First-principles data

* Ba2 Ni5 Si4 (space group C2/m): linear response in r2SCAN r2SCAN electron-phonon coupling strength 0.61
* C1 N3 Zr4 (space group R-3m): linear response in r2SCAN r2SCAN electron-phonon coupling strength 0.67
* Si1 Ta2 V3 (space group P63/mmc): linear response in r2SCAN r2SCAN electron-phonon coupling strength 0.85
* O1 Zn1 Zr3 (space group Cmcm): linear response in r2SCAN r2SCAN electron-phonon coupling strength 0.50
* In1 Ni1 Sc1 (space group Pmma): linear response in r2SCAN r2SCAN electron-phonon coupling strength 0.54
* TmPt7Sn2 (space group I4/mmm): linear response in r2SCAN r2SCAN electron-phonon coupling strength 0.28
* HfTi4N4 (space group C2/m): linear response in r2SCAN r2SCAN electron-phonon coupling strength 0.71
* B1 yttrium monoselenide: linear response in r2SCAN r2SCAN electron-phonon coupling strength 0.96
* CrSi2-type niobium digermanide: linear response in r2SCAN r2SCAN electron-phonon coupling strength 0.70; vs observed: electron–phonon coupling constant 0.51 (single crystal, by McMillan's formula, inverted McMillan equation)
* Zr4BN3 (space group Pm-3m): linear response in r2SCAN r2SCAN electron-phonon coupling strength 0.61
* Hf3 Mg1 O1 (space group Cmcm): linear response in r2SCAN r2SCAN electron-phonon coupling strength 0.40